DFT results

* CrO$_2$ (Pbcn, No. 60): r²SCAN+U, harmonic r2SCAN+U frequency of the lowest zone-center optical mode (imaginary reported as negative) 202 1/cm, ω$_{max}$(Γ) (r2SCAN+U, no LO-TO splitting) 628 1/cm, lowest phonon frequency at cell-doubling wave vectors (r2SCAN+U, negative if imaginary) 127 1/cm, r2SCAN+U most negative phonon frequency (0 if no imaginary modes) 0 1/cm, maximum phonon frequency (r2SCAN+U) 631 1/cm, average phonon frequency (r2SCAN+U) 408 1/cm [experimental value: CrO2 (P42/mnm): highest zone-centre phonon 682 cm⁻¹ (polarized Raman spectroscopy)]
* SrMn2O3 (Immm), element: O: harmonic phonons (r²SCAN+U, with PBEsol+U's Born charges) r2SCAN+U frequency of the lowest zone-center optical mode (imaginary reported as negative) 94 1/cm, ω$_{max}$(Γ) (r2SCAN+U, no LO-TO splitting) 556 1/cm, lowest phonon frequency at cell-doubling wave vectors (r2SCAN+U, negative if imaginary) 60 1/cm, r2SCAN+U most negative phonon frequency (0 if no imaginary modes) 0 1/cm, maximum phonon frequency (r2SCAN+U) 620 1/cm, average phonon frequency (r2SCAN+U) 262 1/cm